Relaxed structures from a DFT study of interstitial Fe in Bi2Se3 (R-3m)

They can include metastable forms and reference structures, such as a clean host or a free molecule. Learned potentials proposed many of the starting structures, and made any amorphous part.

A periodic cell (Bi20FeSe30, charge +2, atomic moments summing to 3.8 μB), relaxed in r2SCAN+rVV10 with forces of up to 0.26 eV/Å left:
51
Lattice="-10.3616 3.5894 0 -4.1447 -4.7858 -9.76 -6.217 -5.9823 9.76" pbc="T T T"
Bi -12.405 -2.382 -7.752
Bi -8.234 -2.421 -7.765
Se -14.476 -3.592 -6.211
Se -10.345 -3.554 -6.217
Se -6.195 -3.617 -6.215
Se -12.441 0.029 -6.234
Se -16.598 -4.759 -3.472
Se -12.452 -4.814 -3.467
Se -8.32 -4.778 -3.483
Se -14.515 -1.172 -3.463
Se -10.374 -1.197 -3.479
Se -6.202 -1.094 -3.439
Bi -8.329 -2.374 -1.958
Bi -10.384 -5.983 -1.928
Bi -18.611 -5.94 -1.87
Bi -14.562 -5.947 -1.916
Bi -6.247 -5.941 -1.93
Bi -12.463 -2.399 -1.927
Bi -4.102 -2.384 -1.9
Bi -10.379 1.132 -1.859
Se -10.386 -10.737 0.021
Se -12.444 -7.215 0.003
Se -8.268 -7.206 0.049
Se -14.545 -3.594 -0.032
Se -10.311 -3.549 -0.02
Se -12.423 0.008 -0.011
Se -16.563 -7.142 0.08
Se -6.218 -3.591 0.087
Se -8.336 -0.038 0.095
Se -4.114 0.016 0.1
Bi -12.426 -4.792 1.722
Bi -10.396 -8.401 1.962
Bi -16.619 -4.734 1.973
Bi -8.295 -4.727 1.954
Bi -14.592 -1.187 1.961
Bi -10.3 -1.205 2.006
Bi -6.183 -1.186 2
Bi -2.04 -1.236 1.997
Se -14.378 -5.888 3.513
Se -10.455 -5.911 3.504
Se -6.245 -5.941 3.529
Se -12.46 -2.483 3.501
Se -4.136 -2.412 3.537
Se -8.271 -2.384 3.554
Fe -12.451 -4.642 4.931
Se -8.266 -7.217 6.317
Se -10.476 -3.672 6.315
Se -14.424 -3.647 6.326
Se -6.202 -3.617 6.317
Bi -8.223 -4.845 7.879
Bi -12.439 -4.77 8.092

A periodic cell (Bi38FeSe57, charge +2, atomic moments summing to 3.8 μB), relaxed in r2SCAN+rVV10 with forces of up to 0.16 eV/Å left:
96
Lattice="-4.1447 9.5717 -9.76 -14.5063 3.5894 0 -4.1447 11.9646 9.76" pbc="T T T"
Se -18.621 13.144 -9.712
Bi -6.221 8.364 -7.789
Bi -16.573 11.937 -7.802
Bi -12.433 11.962 -7.834
Bi -8.297 11.966 -7.787
Se -4.145 7.144 -6.285
Se -14.489 10.735 -6.294
Se -10.386 10.773 -6.27
Se -6.216 10.765 -6.261
Se -16.561 14.343 -6.273
Se -12.444 14.348 -6.298
Se -8.292 14.361 -6.271
Se -6.205 5.953 -3.467
Se -16.583 9.599 -3.468
Se -12.444 9.568 -3.456
Se -8.311 9.555 -3.488
Se -4.141 9.567 -3.494
Se -14.496 13.171 -3.466
Se -10.378 13.17 -3.493
Se -6.218 13.162 -3.504
Se -16.554 16.742 -3.496
Se -12.449 16.781 -3.475
Se -8.292 16.783 -3.481
Se -10.358 5.969 -3.449
Bi -6.218 8.362 -1.975
Bi -8.301 11.961 -1.978
Bi -18.642 15.552 -1.979
Bi -10.369 15.576 -1.966
Bi -6.215 15.565 -1.973
Bi -16.571 19.14 -1.968
Bi -12.401 4.756 -1.91
Bi -8.271 4.78 -1.908
Bi -4.102 4.824 -1.905
Bi -14.522 8.414 -1.912
Bi -10.368 8.372 -1.908
Bi -16.565 11.995 -1.926
Bi -12.418 11.967 -1.922
Bi -14.501 15.558 -1.926
Bi -12.462 19.165 -1.93
Bi -8.235 19.16 -1.909
Se -6.216 10.731 -0.058
Se -8.322 14.373 -0.056
Se -10.399 3.601 -0.024
Se -6.207 3.571 0
Se -12.453 7.17 -0.004
Se -8.282 7.21 0.025
Se -4.144 7.175 -0.005
Se -14.512 10.735 -0.028
Se -10.34 10.774 -0.001
Se -12.4 14.345 0.015
Se -16.586 14.374 -0.005
Se -10.349 17.944 0.015
Se -18.621 17.969 -0.047
Se -14.514 17.963 -0.003
Se -20.735 21.534 -0.016
Se -16.569 21.518 -0.003
Se -12.463 21.513 0.039
Se -2.072 3.628 0.058
Bi -6.229 13.145 1.648
Bi -10.378 5.978 1.918
Bi -6.229 5.955 1.922
Bi -8.272 9.531 1.911
Bi -4.18 9.538 1.906
Bi -12.425 9.573 1.903
Bi -14.52 13.166 1.905
Bi -10.386 13.182 1.911
Bi -12.461 16.749 1.913
Bi -8.358 16.737 1.895
Bi -16.579 16.77 1.908
Bi -18.618 20.319 1.916
Bi -14.493 5.983 1.972
Bi -16.576 9.582 1.969
Bi -14.511 20.333 1.962
Se -12.435 11.973 3.447
Se -6.222 15.439 3.435
Se -18.744 15.597 3.426
Se -6.209 8.348 3.466
Se -14.482 8.389 3.483
Se -10.35 8.376 3.453
Se -16.587 11.994 3.464
Se -8.17 12.032 3.465
Se -14.527 15.546 3.453
Se -10.391 15.563 3.463
Se -16.584 19.137 3.487
Se -12.444 19.126 3.492
Fe -6.227 13.24 4.883
Se -14.495 10.78 6.263
Se -10.356 10.773 6.267
Se -6.215 10.887 6.321
Se -16.552 14.345 6.292
Se -8.193 14.315 6.325
Se -12.416 14.361 6.306
Se -18.77 17.88 6.288
Bi -10.367 13.135 7.848
Bi -14.489 13.154 7.84
Bi -6.206 13.17 8.107

A periodic cell (Bi20FeSe30, charge +1, atomic moments summing to 2.9 μB), relaxed in r2SCAN+rVV10 with forces of up to 0.26 eV/Å left:
51
Lattice="-10.3616 3.5894 0 -4.1447 -4.7858 -9.76 -6.217 -5.9823 9.76" pbc="T T T"
Bi -8.296 -2.422 -7.852
Bi -12.422 -2.382 -7.816
Se -14.485 -3.567 -6.263
Se -10.343 -3.571 -6.265
Se -6.225 -3.563 -6.263
Se -12.44 -0.003 -6.276
Se -16.585 -4.76 -3.471
Se -12.466 -4.771 -3.503
Se -8.295 -4.772 -3.495
Se -14.514 -1.168 -3.49
Se -10.379 -1.192 -3.487
Se -6.21 -1.191 -3.489
Bi -10.386 -5.954 -1.982
Bi -12.462 -2.371 -1.959
Bi -6.229 -5.952 -1.916
Bi -18.662 -5.889 -1.896
Bi -14.524 -5.946 -1.911
Bi -8.276 -2.38 -1.936
Bi -4.172 -2.391 -1.93
Bi -10.452 1.169 -1.891
Se -10.357 -10.762 0.005
Se -16.589 -7.19 -0.007
Se -12.44 -7.161 0.008
Se -8.317 -7.133 -0.014
Se -14.518 -3.561 0.004
Se -10.347 -3.574 0.01
Se -6.21 -3.577 0.026
Se -12.403 0.03 -0.014
Se -8.308 -0.016 0.03
Se -4.128 0.066 0.067
Bi -16.663 -4.8 1.847
Bi -10.267 -1.105 1.84
Bi -10.372 -8.376 1.939
Bi -12.415 -4.804 1.881
Bi -8.36 -4.705 1.856
Bi -14.435 -1.212 2.025
Bi -6.19 -1.215 1.972
Bi -2.05 -1.19 1.971
Se -10.365 -5.954 3.46
Se -14.528 -5.798 3.525
Se -8.295 -2.362 3.477
Se -4.117 -2.389 3.538
Se -6.426 -6.095 3.563
Se -12.33 -2.424 3.551
Fe -14.584 -3.29 4.022
Se -8.326 -7.183 6.299
Se -10.353 -3.597 6.291
Se -6.23 -3.584 6.253
Se -14.453 -3.553 6.388
Bi -12.34 -4.787 7.843
Bi -8.257 -4.777 7.845

A periodic cell (Bi20FeSe30, charge +3, atomic moments summing to 4.5 μB), relaxed in r2SCAN+rVV10 with forces of up to 0.11 eV/Å left:
51
Lattice="-10.3616 3.5894 0 -4.1447 -4.7858 -9.76 -6.217 -5.9823 9.76" pbc="T T T"
Bi -8.359 -2.4 -7.893
Bi -12.38 -2.428 -7.848
Se -12.281 0.148 -6.375
Se -10.344 -3.598 -6.288
Se -14.49 -3.525 -6.298
Se -6.248 -3.517 -6.327
Se -16.621 -4.803 -3.585
Se -12.486 -4.737 -3.593
Se -8.313 -4.725 -3.571
Se -14.535 -1.16 -3.584
Se -6.197 -1.227 -3.542
Se -10.349 -0.994 -3.503
Bi -12.509 -2.339 -2.068
Bi -14.556 -5.956 -2.048
Bi -6.273 -5.97 -2.05
Bi -18.73 -5.919 -2.033
Bi -10.418 -5.901 -2.048
Bi -8.22 -2.378 -1.984
Bi -4.181 -2.444 -1.941
Bi -10.35 1.225 -1.614
Se -8.356 -7.144 -0.159
Se -16.604 -7.214 -0.125
Se -12.424 -7.186 -0.056
Se -6.224 -3.563 -0.126
Se -14.455 -3.518 -0.132
Se -4.177 0.054 -0.06
Se -10.349 -10.683 0.014
Se -10.382 -3.568 0.017
Se -12.513 -0.029 0.041
Se -8.24 0.023 0.048
Bi -16.588 -4.76 1.506
Bi -10.456 -8.273 1.875
Bi -8.395 -4.759 1.876
Bi -12.453 -4.691 1.867
Bi -14.441 -1.189 1.95
Bi -10.328 -1.173 1.938
Bi -6.175 -1.225 1.94
Bi -2.052 -1.161 1.931
Se -6.263 -6.139 3.383
Se -10.409 -5.907 3.448
Se -14.684 -5.848 3.385
Se -12.427 -2.381 3.484
Se -8.282 -2.405 3.458
Se -4.111 -2.385 3.485
Fe -16.716 -4.75 4.837
Se -10.35 -3.6 6.218
Se -6.261 -3.531 6.186
Se -8.139 -7.262 6.278
Se -14.699 -3.691 6.267
Bi -12.376 -4.823 7.77
Bi -8.257 -4.689 7.817

A periodic cell (Bi20FeSe30, charge +3, atomic moments summing to 4.5 μB), relaxed in r2SCAN+rVV10 with forces of up to 0.12 eV/Å left:
51
Lattice="-10.3616 3.5894 0 -4.1447 -4.7858 -9.76 -6.217 -5.9823 9.76" pbc="T T T"
Bi -12.494 -2.371 -8.172
Bi -8.267 -2.295 -7.841
Se -10.514 -3.479 -6.295
Se -14.319 -3.431 -6.273
Se -12.461 -0.17 -6.255
Se -6.262 -3.502 -6.231
Fe -12.241 -2.497 -4.849
Se -8.251 -4.826 -3.451
Se -16.59 -4.738 -3.486
Se -12.407 -4.571 -3.383
Se -14.357 -1.264 -3.376
Se -10.523 -1.295 -3.388
Se -6.215 -1.23 -3.435
Bi -10.261 -5.963 -1.877
Bi -6.176 -6.002 -1.879
Bi -18.703 -5.94 -1.944
Bi -14.602 -5.934 -1.943
Bi -8.249 -2.446 -1.905
Bi -4.113 -2.371 -1.866
Bi -10.445 1.282 -1.938
Bi -12.443 -2.364 -1.48
Se -16.52 -7.098 -0.055
Se -8.304 -7.155 -0.021
Se -8.328 -0.039 -0.022
Se -12.444 -7.159 0.132
Se -14.559 -3.604 0.133
Se -6.248 -3.544 0.06
Se -4.129 0.018 0.077
Se -12.424 0.08 0.124
Se -10.324 -3.58 0.155
Bi -6.277 -1.244 1.932
Bi -10.434 -8.332 1.986
Bi -12.409 -4.754 2.047
Bi -10.303 -1.198 2.048
Bi -2.159 -1.1 1.99
Bi -16.55 -4.827 2.087
Bi -8.255 -4.829 2.053
Bi -14.482 -1.179 2.056
Se -4.174 -2.321 3.533
Se -14.503 -5.964 3.584
Se -10.356 -5.999 3.576
Se -6.186 -5.995 3.593
Se -8.263 -2.408 3.571
Se -12.405 -2.328 3.589
Se -8.353 -7.123 6.288
Se -14.547 -3.599 6.283
Se -10.425 -3.549 6.27
Se -6.247 -3.534 6.297
Bi -12.497 -4.776 7.815
Bi -8.37 -4.705 7.803
Se -6.267 -5.969 9.693

A periodic cell (Bi20FeSe30, charge +3, atomic moments summing to 4.4 μB), relaxed in r2SCAN+rVV10:
51
Lattice="-10.3616 3.5894 0 -4.1447 -4.7858 -9.76 -6.217 -5.9823 9.76" pbc="T T T"
Bi -8.337 -2.436 -8.008
Bi -12.445 -2.42 -7.837
Se -12.448 0.032 -6.362
Se -14.493 -3.602 -6.284
Se -10.321 -3.552 -6.327
Se -6.21 -3.473 -6.297
Se -12.411 -4.799 -3.568
Se -16.584 -4.784 -3.545
Se -8.299 -4.793 -3.509
Se -14.473 -1.198 -3.521
Se -10.358 -1.228 -3.492
Se -6.193 -1.221 -3.197
Bi -18.677 -5.968 -2.044
Bi -14.511 -5.963 -1.989
Bi -10.406 -6.003 -2.031
Bi -6.209 -5.969 -2.029
Bi -12.445 -2.453 -2.015
Bi -10.278 1.183 -1.969
Bi -8.417 -2.459 -1.854
Bi -3.958 -2.461 -1.886
Se -12.425 -7.177 -0.078
Se -8.216 -7.203 0.028
Se -16.57 -7.146 -0.032
Se -14.495 -3.567 -0.022
Se -10.361 -3.615 -0.021
Se -12.391 0.012 0.049
Se -8.282 -0.011 -0.011
Se -4.134 -0.013 -0.016
Se -6.266 -3.634 0.057
Bi -10.329 -8.432 1.746
Bi -16.682 -4.695 1.848
Bi -12.464 -4.724 1.778
Bi -2.044 -1.334 1.84
Bi -8.149 -4.688 1.86
Bi -6.17 -1.178 1.94
Bi -14.474 -1.227 1.981
Bi -10.27 -1.23 1.987
Se -10.482 -6.052 3.459
Se -14.377 -6.043 3.473
Se -6.229 -5.973 3.48
Se -12.399 -2.421 3.463
Se -8.218 -2.388 3.514
Se -4.095 -2.387 3.472
Fe -12.418 -7.192 4.235
Se -14.484 -3.598 6.232
Se -6.24 -3.611 6.202
Se -8.283 -7.234 6.27
Se -10.378 -3.586 6.266
Bi -8.298 -4.782 7.792
Bi -12.437 -4.64 7.901
Se -16.566 -2.405 9.719

A periodic cell (Bi20FeSe30, charge +3, net moment 5 μB), relaxed in HSE06:
51
Lattice="-10.3616 3.5894 0 -4.1447 -4.7858 -9.76 -6.217 -5.9823 9.76" pbc="T T T"
Bi -12.463 -2.332 -7.983
Bi -8.121 -2.274 -7.919
Se -14.371 -3.65 -6.312
Se -10.49 -3.667 -6.324
Se -6.22 -3.574 -6.315
Se -12.399 -0.031 -6.319
Fe -12.42 -4.799 -5.515
Se -16.58 -4.818 -3.468
Se -8.281 -4.848 -3.462
Se -14.489 -1.196 -3.496
Se -10.378 -1.181 -3.469
Se -6.242 -1.214 -3.525
Se -12.408 -4.81 -3.171
Bi -18.657 -6.044 -2
Bi -6.133 -5.998 -1.954
Bi -8.303 -2.385 -1.956
Bi -4.169 -2.374 -2.028
Bi -10.378 1.213 -1.974
Bi -10.159 -6.051 -1.88
Bi -14.654 -6.057 -1.848
Bi -12.432 -2.227 -1.848
Se -8.286 -0.001 -0.08
Se -10.354 -10.751 -0.017
Se -16.572 -7.207 -0.02
Se -14.495 -3.602 -0.015
Se -10.345 -3.6 -0.016
Se -6.21 -3.601 -0.041
Se -12.425 0.034 -0.034
Se -4.069 -0.017 0.034
Se -12.488 -7.225 0.06
Se -8.244 -7.159 0.051
Bi -6.183 -1.257 1.742
Bi -10.415 -1.244 1.745
Bi -8.262 -4.961 1.819
Bi -2.213 -1.092 1.825
Bi -12.376 -4.76 1.926
Bi -14.511 -1.223 1.907
Bi -10.319 -8.41 1.969
Bi -16.486 -4.825 1.972
Se -10.313 -5.985 3.44
Se -6.195 -6.007 3.439
Se -12.398 -2.36 3.41
Se -4.168 -2.362 3.375
Se -8.284 -2.271 3.432
Se -14.425 -5.963 3.481
Se -8.297 -7.173 6.242
Se -14.485 -3.601 6.225
Se -10.373 -3.604 6.276
Se -6.178 -3.597 6.274
Bi -12.481 -4.801 7.739
Bi -8.286 -4.778 7.742

A periodic cell (Bi20FeSe30, charge +2, net moment 4 μB), relaxed in HSE06:
51
Lattice="-10.3616 3.5894 0 -4.1447 -4.7858 -9.76 -6.217 -5.9823 9.76" pbc="T T T"
Bi -12.47 -2.412 -7.863
Bi -8.342 -2.305 -7.854
Se -6.068 -3.478 -6.374
Se -12.559 0.099 -6.398
Se -14.473 -3.606 -6.296
Se -10.37 -3.533 -6.326
Fe -4.143 -2.375 -4.892
Se -8.306 -4.769 -3.493
Se -16.616 -4.744 -3.503
Se -12.443 -4.738 -3.482
Se -10.323 -1.24 -3.452
Se -6.085 -1.257 -3.385
Se -14.48 -1.047 -3.418
Bi -18.678 -5.963 -1.987
Bi -10.395 -5.958 -1.976
Bi -14.543 -5.909 -1.977
Bi -6.265 -5.932 -1.988
Bi -12.366 -2.373 -1.936
Bi -8.285 -2.448 -1.894
Bi -10.301 1.147 -1.93
Bi -4.142 -2.372 -1.617
Se -12.482 -7.152 -0.098
Se -8.234 -7.115 -0.091
Se -10.349 -3.57 -0.064
Se -16.556 -7.181 -0.002
Se -14.511 -3.57 0.041
Se -8.304 0.04 -0.021
Se -4.125 0.07 0.048
Se -6.265 -3.615 0.068
Se -12.378 0.01 0.073
Bi -10.357 -8.357 1.594
Bi -12.493 -4.769 1.912
Bi -16.575 -4.694 1.871
Bi -2.002 -1.223 1.94
Bi -8.233 -4.798 1.965
Bi -14.464 -1.181 1.952
Bi -10.319 -1.231 1.954
Bi -6.181 -1.178 1.963
Se -10.379 -6.094 3.395
Se -14.537 -5.9 3.43
Se -6.192 -5.961 3.469
Se -12.418 -2.404 3.459
Se -8.243 -2.395 3.479
Se -4.112 -2.343 3.465
Se -14.491 -3.608 6.302
Se -6.243 -3.601 6.274
Se -10.386 -3.534 6.272
Se -8.431 -7.253 6.351
Bi -12.39 -4.729 7.841
Bi -8.353 -4.723 7.796
Se -16.591 -2.424 9.689

A periodic cell (Bi20FeSe30, charge +1, net moment 3 μB), relaxed in HSE06:
51
Lattice="-10.3616 3.5894 0 -4.1447 -4.7858 -9.76 -6.217 -5.9823 9.76" pbc="T T T"
Bi -12.46 -2.393 -7.859
Bi -8.328 -2.337 -7.858
Se -14.487 -3.587 -6.305
Se -10.363 -3.547 -6.321
Se -6.157 -3.539 -6.339
Se -12.509 0.073 -6.309
Fe -4.141 -2.375 -4.892
Se -16.605 -4.757 -3.477
Se -12.438 -4.759 -3.47
Se -8.298 -4.779 -3.473
Se -10.346 -1.221 -3.469
Se -6.134 -1.233 -3.475
Se -14.496 -1.131 -3.456
Bi -18.671 -5.965 -1.959
Bi -10.387 -5.961 -1.944
Bi -14.531 -5.934 -1.949
Bi -6.252 -5.95 -1.95
Bi -12.382 -2.37 -1.932
Bi -8.274 -2.412 -1.924
Bi -10.315 1.179 -1.925
Bi -4.12 -2.374 -1.787
Se -12.466 -7.152 -0.052
Se -8.256 -7.14 -0.051
Se -10.345 -3.556 -0.054
Se -16.562 -7.187 -0.006
Se -14.516 -3.584 0.031
Se -6.243 -3.59 0.028
Se -12.394 0.011 0.03
Se -8.298 0.046 -0.017
Se -4.133 0.049 0.019
Bi -10.378 -8.356 1.763
Bi -12.479 -4.771 1.909
Bi -8.246 -4.781 1.926
Bi -16.586 -4.727 1.901
Bi -14.473 -1.18 1.921
Bi -10.328 -1.207 1.926
Bi -6.19 -1.175 1.936
Bi -2.026 -1.205 1.921
Se -10.364 -6.01 3.432
Se -14.515 -5.92 3.446
Se -12.421 -2.382 3.446
Se -4.126 -2.355 3.448
Se -6.2 -5.95 3.451
Se -8.255 -2.385 3.454
Se -8.342 -7.191 6.316
Se -14.497 -3.593 6.298
Se -10.374 -3.555 6.283
Se -6.228 -3.589 6.288
Bi -12.402 -4.748 7.835
Bi -8.328 -4.739 7.816
Se -16.583 -2.404 9.718

A periodic cell (Bi20FeSe30, net moment 2 μB), relaxed in HSE06:
51
Lattice="-10.3616 3.5894 0 -4.1447 -4.7858 -9.76 -6.217 -5.9823 9.76" pbc="T T T"
Bi -12.41 -2.476 -7.915
Bi -8.242 -2.424 -7.852
Se -14.472 -3.604 -6.338
Se -10.347 -3.617 -6.349
Se -6.163 -3.553 -6.316
Se -12.377 0.026 -6.253
Se -16.574 -4.818 -3.489
Se -12.445 -4.803 -3.466
Se -8.293 -4.788 -3.484
Se -14.51 -1.204 -3.474
Se -10.361 -1.247 -3.46
Se -6.28 -1.235 -3.427
Bi -6.213 -6.015 -1.973
Bi -18.635 -5.963 -1.933
Bi -14.487 -5.978 -1.916
Bi -10.357 -5.981 -1.937
Bi -4.245 -2.452 -1.883
Bi -12.412 -2.409 -1.936
Bi -8.324 -2.44 -1.934
Bi -10.283 1.223 -1.94
Se -8.279 -7.195 -0.094
Se -6.17 -3.603 -0.052
Se -16.579 -7.191 -0.011
Se -12.425 -7.163 -0.019
Se -14.525 -3.57 0.007
Se -10.4 -3.608 0.002
Se -12.457 -0.019 0.032
Se -8.288 0.042 0.01
Se -4.12 -0.008 -0.012
Se -10.342 3.553 -0.04
Bi -14.405 -1.149 1.815
Bi -16.534 -4.81 1.875
Bi -12.437 -4.774 1.888
Bi -10.322 -1.262 1.935
Bi -6.177 -1.242 1.928
Bi -2.016 -1.16 1.915
Bi -10.235 -8.309 1.974
Bi -8.268 -4.921 1.967
Se -14.528 -5.976 3.407
Se -8.25 -2.452 3.442
Se -12.429 -2.368 3.415
Se -4.101 -2.373 3.427
Se -6.194 -6.037 3.482
Se -10.75 -5.799 3.848
Fe -8.628 -6.944 3.873
Se -14.475 -3.626 6.291
Se -10.36 -3.566 6.321
Se -6.216 -3.59 6.301
Se -8.267 -7.164 6.359
Bi -12.398 -4.793 7.851
Bi -8.283 -4.739 7.864

A periodic cell (Bi20FeSe30, charge -2), relaxed in HSE06 with forces of up to 0.13 eV/Å left:
51
Lattice="-10.3616 3.5894 0 -4.1447 -4.7858 -9.76 -6.217 -5.9823 9.76" pbc="T T T"
Bi -12.43 -2.408 -7.902
Bi -8.233 -2.385 -7.84
Se -14.503 -3.586 -6.378
Se -10.367 -3.599 -6.39
Se -6.27 -3.587 -6.307
Se -12.331 -0.069 -5.985
Se -16.57 -4.804 -3.532
Se -12.524 -4.759 -3.461
Se -8.289 -4.763 -3.509
Se -14.501 -1.2 -3.49
Se -10.339 -1.285 -3.435
Se -6.257 -1.229 -3.418
Bi -10.365 -5.982 -1.985
Bi -6.242 -6.023 -2.015
Bi -18.641 -5.935 -1.99
Bi -10.336 1.228 -1.989
Bi -14.488 -5.985 -1.873
Bi -4.235 -2.458 -1.917
Bi -12.431 -2.432 -1.861
Bi -8.319 -2.434 -1.912
Se -8.324 -7.217 -0.289
Se -12.428 -7.172 -0.09
Se -16.66 -7.15 -0.056
Se -6.14 -3.626 -0.073
Se -4.103 0 -0.054
Se -14.507 -3.589 0.03
Se -10.383 -3.621 -0.044
Se -12.474 -0.031 0.037
Se -8.33 0.077 -0.013
Bi -14.455 -1.187 1.833
Bi -12.471 -4.853 1.892
Bi -10.323 -1.271 1.913
Bi -6.217 -1.241 1.899
Bi -2.04 -1.109 1.873
Bi -16.832 -4.629 2.127
Bi -10.045 -8.217 2.177
Bi -8.264 -5.073 2.188
Se -14.446 -6.014 3.427
Se -12.418 -2.421 3.397
Se -4.133 -2.359 3.387
Se -8.242 -2.303 3.477
Fe -8.361 -7.084 3.733
Se -6.059 -6.003 3.761
Se -10.471 -5.847 3.787
Se -8.297 -7.152 6.196
Se -6.256 -3.57 6.224
Se -14.48 -3.717 6.267
Se -10.389 -3.545 6.323
Bi -8.288 -4.763 7.798
Bi -12.428 -4.757 7.889
Se -16.574 -2.417 9.658

A periodic cell (Bi20FeSe30, charge -2, net moment 2 μB), relaxed in HSE06:
51
Lattice="-10.3616 3.5894 0 -4.1447 -4.7858 -9.76 -6.217 -5.9823 9.76" pbc="T T T"
Bi -12.408 -2.481 -7.909
Bi -8.254 -2.378 -7.858
Se -14.478 -3.629 -6.378
Se -10.336 -3.642 -6.382
Se -6.177 -3.502 -6.348
Se -12.401 -0.253 -6.152
Se -16.573 -4.826 -3.506
Se -8.32 -4.763 -3.528
Se -12.526 -4.724 -3.467
Se -14.482 -1.168 -3.45
Se -10.359 -1.245 -3.406
Se -6.251 -1.228 -3.379
Bi -18.651 -5.971 -1.972
Bi -10.38 -5.952 -1.993
Bi -6.262 -5.987 -2.017
Bi -14.527 -5.941 -1.893
Bi -12.448 -2.4 -1.884
Bi -8.314 -2.441 -1.891
Bi -10.285 1.181 -1.906
Bi -4.232 -2.452 -1.845
Se -8.325 -7.167 -0.257
Se -20.674 -7.159 -0.025
Se -16.621 -7.131 -0.026
Se -12.402 -7.146 -0.039
Se -10.396 -3.661 0.004
Se -6.214 -3.663 -0.048
Se -14.623 -3.532 -0.011
Se -12.388 0.039 0.013
Se -8.281 -0.032 -0.033
Se -4.106 -0.004 0.005
Bi -12.583 -4.722 1.845
Bi -14.417 -1.122 1.835
Bi -10.288 -1.294 1.889
Bi -6.192 -1.27 1.922
Bi -1.99 -1.117 1.893
Bi -16.767 -4.704 2.01
Bi -10.123 -8.215 2.051
Bi -8.308 -5.126 2.072
Se -14.604 -5.95 3.389
Se -12.421 -2.366 3.379
Se -8.249 -2.447 3.429
Se -4.089 -2.344 3.409
Se -5.94 -5.929 3.578
Se -10.671 -5.844 3.568
Fe -8.294 -7.181 3.908
Se -14.444 -3.684 6.304
Se -6.262 -3.587 6.28
Se -8.277 -7.176 6.381
Se -10.353 -3.55 6.364
Bi -12.406 -4.771 7.889
Bi -8.273 -4.685 7.909

A periodic cell (Bi20FeSe30, charge +3, net moment 5 μB), relaxed in DD-RSH-CAM:
51
Lattice="-10.3616 3.5894 0 -4.1447 -4.7858 -9.76 -6.217 -5.9823 9.76" pbc="T T T"
Bi -12.465 -2.327 -7.982
Bi -8.12 -2.274 -7.922
Se -10.469 -3.653 -6.324
Se -14.394 -3.64 -6.306
Se -6.223 -3.573 -6.299
Se -12.399 -0.032 -6.297
Fe -12.419 -4.8 -5.495
Se -16.58 -4.821 -3.488
Se -8.278 -4.848 -3.48
Se -14.486 -1.196 -3.514
Se -10.38 -1.182 -3.487
Se -6.244 -1.217 -3.546
Se -12.403 -4.808 -3.121
Bi -18.657 -6.046 -2.011
Bi -6.132 -5.999 -1.963
Bi -8.304 -2.386 -1.965
Bi -4.171 -2.372 -2.036
Bi -10.38 1.214 -1.982
Bi -10.144 -6.061 -1.873
Bi -14.663 -6.062 -1.842
Bi -12.433 -2.213 -1.839
Se -8.288 0 -0.08
Se -10.361 -10.746 -0.02
Se -16.577 -7.212 -0.018
Se -14.495 -3.603 -0.011
Se -10.344 -3.607 -0.017
Se -6.21 -3.607 -0.045
Se -12.431 0.048 -0.029
Se -4.076 -0.007 0.026
Se -12.477 -7.219 0.056
Se -8.232 -7.178 0.051
Bi -6.179 -1.258 1.737
Bi -10.421 -1.245 1.743
Bi -8.26 -4.967 1.814
Bi -2.216 -1.088 1.824
Bi -12.375 -4.759 1.935
Bi -14.511 -1.222 1.917
Bi -10.318 -8.409 1.978
Bi -16.485 -4.828 1.985
Se -12.397 -2.357 3.432
Se -4.169 -2.359 3.392
Se -8.285 -2.295 3.433
Se -14.423 -5.968 3.499
Se -10.308 -5.982 3.457
Se -6.197 -6.006 3.457
Se -8.299 -7.174 6.222
Se -14.489 -3.606 6.201
Se -10.376 -3.601 6.254
Se -6.177 -3.597 6.251
Bi -12.481 -4.803 7.728
Bi -8.286 -4.775 7.731

A periodic cell (Bi20FeSe30, charge +2, net moment 4 μB), relaxed in DD-RSH-CAM:
51
Lattice="-10.3616 3.5894 0 -4.1447 -4.7858 -9.76 -6.217 -5.9823 9.76" pbc="T T T"
Bi -12.467 -2.422 -7.874
Bi -8.352 -2.302 -7.853
Se -6.107 -3.489 -6.368
Se -12.521 0.075 -6.391
Se -14.472 -3.603 -6.277
Se -10.37 -3.53 -6.301
Fe -4.142 -2.375 -4.892
Se -8.3 -4.769 -3.516
Se -16.619 -4.748 -3.526
Se -12.447 -4.741 -3.509
Se -10.327 -1.234 -3.486
Se -6.122 -1.234 -3.392
Se -14.477 -1.08 -3.423
Bi -18.681 -5.967 -1.995
Bi -10.398 -5.961 -1.988
Bi -14.547 -5.91 -1.986
Bi -6.267 -5.941 -1.989
Bi -12.357 -2.379 -1.934
Bi -8.298 -2.443 -1.897
Bi -10.291 1.144 -1.931
Bi -4.136 -2.361 -1.63
Se -12.482 -7.148 -0.094
Se -8.243 -7.12 -0.086
Se -10.353 -3.578 -0.056
Se -16.56 -7.17 -0.004
Se -14.508 -3.563 0.032
Se -8.3 0.029 -0.019
Se -4.124 0.069 0.048
Se -6.255 -3.61 0.063
Se -12.378 0.007 0.072
Bi -10.363 -8.369 1.606
Bi -12.504 -4.761 1.91
Bi -16.562 -4.696 1.874
Bi -2.004 -1.221 1.941
Bi -8.232 -4.79 1.966
Bi -14.462 -1.181 1.965
Bi -10.312 -1.231 1.963
Bi -6.181 -1.173 1.972
Se -10.383 -6.061 3.4
Se -6.199 -5.96 3.494
Se -14.533 -5.907 3.463
Se -12.412 -2.4 3.486
Se -8.242 -2.394 3.503
Se -4.11 -2.342 3.488
Se -6.243 -3.602 6.248
Se -8.391 -7.241 6.344
Se -14.49 -3.609 6.278
Se -10.389 -3.538 6.254
Bi -8.349 -4.723 7.795
Bi -12.395 -4.72 7.851
Se -16.591 -2.424 9.689
